DFT results

AcHClI (R3m) | rVV10 | shear modulus (Hill average): 15.26 GPa | Young's modulus (Hill average): 38.39 GPa | elastic constant C11: 73.33 GPa | elastic constant C12: 20.11 GPa | elastic constant C13: 13.63 GPa | elastic constant C33: 26.82 GPa
LaScAg2Cd2P4 (P3m1, trigonal), SL with (m, n) = (2, 2) | PBEsol0 | calculated band gap: 1.7 eV
CrFeCoRu intermetallic (I-4m2, tetragonal), SL with (m, n) = (3, 3) | DFT (r2SCAN) (remark: doubtful) | density of states within about 0.4 eV of the Fermi level: 0.833 states/eV per atom | spin polarisation near the Fermi level: -40.67 % | largest spin moment on one atom: 3.032 μB
MnMoIr6 (P-3m1), 2 + 2 superlattice | DFT (r2SCAN) | energy of formation: -0.3 eV/atom
KInO2 (P63/mmc) | MGGAC | onset of strong absorption (10 per μm): 4.295 eV | reflectance at 589 nm: 9.353 % | refractive index at 589 nm: 1.881 | extinction coefficient at 589 nm: 0.000 | refractive index at 193 nm: 2.099 | extinction coefficient at 193 nm: 0.430
Sn2MoWO8 (Imm2), 1 + 1 superlattice | BEEF-vdW | density of states within about 0.4 eV of the Fermi level: 0.168 states/eV per atom | spin polarisation near the Fermi level: 48.97 % | largest spin moment on one atom: 2.245 μB
CrWNi6 intermetallic (P4/mmm, tetragonal), SL with (m, n) = (1, 1) | PET-OMat-S (machine-learned potential) | volume: 12 Å³/atom
MoWPt4Pd4 intermetallic (P21/m, monoclinic), SL with (m, n) = (2, 2) | DFT (r2SCAN) | volume: 15 Å³/atom
CaScCuSe3 (P21/m) | DFT (PBEsol) (remark: doubtful: the gap is so narrow that the bands may be inverted) | hole mass (harmonic mean over directions): 0.542 m_e
Ag2AsPSe2 (P21/m, monoclinic), SL with (m, n) = (1, 1) | DFT (PBEsol) | energy of formation: 0.0 eV/atom
Li2MnBr2Cl2 (Cmmm), 1 + 1 superlattice | EV93 (remark: doubtful) | mean electron mass: 2.43 m_e
MgAu2Ga intermetallic (P63/mmc, hexagonal) | DFT (PBEsol) | volume: 18 Å³/atom; vs observed: volume = 17.91 Å³/atom (297 K, diffraction)
Pt3Rh3Mg4In2 intermetallic (P4/mmm, tetragonal), SL with (m, n) = (1, 1) | r2SCAN+D3(BJ)-ATM | energy of formation: -0.7 eV/atom
Mn2B (I4/mcm) | PET-OMat-S (machine-learned potential) | energy of formation: -0.4 eV/atom; vs observed: formation enthalpy = -91.6 kJ/mol (tetragonal, 298 K)
ScAgCuIn intermetallic (F-43m, cubic) | DFT (PBEsol) | volume: 17 Å³/atom
PtRhIn4 intermetallic (Pmmn, orthorhombic), SL with (m, n) = (2, 2) | MACE-MPA-0 (machine-learned potential) | volume: 22 Å³/atom